Crystal  Symmetry  System  measured  Theory  Remark  Result
Sn₃Ru₄Sc(100) surface  I4/mmm  6.7 Å thick film  -  PET-OMat-S (machine-learned potential)  -  surface energy per unit area 1.46 J m-2
AlLaGe₂  P3̄m1  -  -  r²SCAN  -  N(E) within ~0.4 eV of EF 0.334 states/eV per atom; Hill-averaged shear modulus GH 26.18 GPa; Young's modulus E in the Hill approximation 69.96 GPa; C11 98.29 GPa; C12 68.68 GPa; C13 45.96 GPa
ordered Mg₀.₅Hg₀.₅Se₀.₂₅S₀.₇₅  Pm  -  -  HSE06  -  computed VBM–CBM gap 1.85 eV
AlCo₂YC  Cmcm  Cu_{Co}, site fraction 1/12  -  optB88-vdW  -  N(E) within ~0.4 eV of EF 0.574 states/eV per atom
Ga₂Rh₂Sr(100) surface  P4/nmm  8.7 Å thick film  -  optB88-vdW  -  electron work function 3.90 eV
CdPbS2  C2/m  -  -  r2SCAN+rVV10  -  volume 23.1 A^3/atom
InZnPd₄Sc₂  R3̄m  Sn_{In}, site fraction 1/4  -  GGA-PBEsol  -  N(E) within ~0.4 eV of EF 0.516 states/eV per atom
Mo2N3  Cm  (010) surface, 12.8 Å film  -  r²SCAN  -  mean nearest-neighbour (NN) spacing 2.002 Å; film thickness t from the outermost nuclear positions 11.44 Å; shortest interatomic distance d_min 1.887 Å
ordered Ge₀.₅Si₀.₅C(100) surface  Ama2  5.3 Å thick film  -  r²SCAN  -  valence band maximum below the vacuum level 5.05 eV
wurtz-stannite CdAg₂SiS₄  -  Mg_{Ag}, site fraction 1/8  undoped CdAg2SiS4 (Pmn21): band gap = 2.56 eV (powder, diffuse reflectance)  r2SCAN+rVV10  -  computed largest energy gap near the Fermi level 1.431 eV; computed energy gap between occupied and unoccupied states 0.000 eV
PbFCl-type NdSF(001) surface  -  13.6 Å thick film  -  GGA-PBEsol  -  valence band maximum below the vacuum level 5.81 eV
alpha-Li₂O  -  Sn_{Li}, 6.25% Sn doping  undoped Li2O (Fm-3m): band gap = 8.0 eV  HSE12  doubtful  computed largest energy gap near the Fermi level 1.346 eV
RhCaP  I4₁md  -  -  PET-MAD-S 1.6 (machine-learned potential)  -  C44 35.07 GPa; Poisson's ratio from the Hill-averaged bulk and shear moduli 0.352; aggregate compressional wave velocity VP 5.666 km s⁻¹; transverse sound velocity vt of the polycrystalline aggregate 2.705 km s⁻¹; elastic-constant Debye temperature TD 338.1 K
SrV2O5  P21/m  -  -  PBEsol+DMFT  -  largest long-lived d-shell local moment in the paramagnetic state 0.992 μ_B; largest instantaneous d-shell moment m_inst 1.579 μ_B
Sn₄AuNi  P4/mmm  -  -  r²SCAN  -  C33 128.8 GPa; C44 3.80 GPa; Poisson's ratio from the Hill-averaged bulk and shear moduli 0.426
RhCs₂F₄Cl₂(100) surface  I4/mmm  3.5 Å thick film  -  HSE03  -  computed VBM–CBM gap 1.96 eV
Pt₅Zr₃  P4/mmm  Ta_{Zr} (14-fold site), site fraction 1/12  -  r²SCAN  -  N(E) within ~0.4 eV of EF 0.443 states/eV per atom
Y₂SSeH₂(112̄0) surface  P3̄m1  3.8 Å thick film  -  optB88-vdW  -  valence band maximum below the vacuum level 5.95 eV
V₂Ti₂HfN₅  I4/mmm  -  -  r2SCAN+SOC  -  N(E) within ~0.4 eV of EF 0.566 states/eV per atom
Y2ZnIn  P4/mmm  (110) surface, 10.1 Å film  -  HSE06  doubtful: it includes the strain energy of another functional's geometry  surface energy per unit area 1.09 J m-2
SnPt₂Y₂(100) surface  P4/mbm  3.8 Å thick film  -  GGA-PBEsol  doubtful  N(E) within ~0.2 eV of EF 0.606 states/eV per atom
WScO₄(010) surface  Cmmm  6.9 Å thick film  -  HSE06  -  electron work function 4.45 eV
filled skutterudite Fe₄ThP₁₂  -  neutral Fe_{P}, 34-atom supercell  -  DD-r2SCANH  -  computed largest energy gap near the Fermi level 0.568 eV; computed energy gap between occupied and unoccupied states 0.568 eV; total magnetic moment per cell 1 μ_B; largest atomic spin magnetic moment 1.945 μ_B
Cd₂PbSeTe₂(010) surface  Cm  4.5 Å thick film  -  HSE12s  -  computed VBM–CBM gap 2.51 eV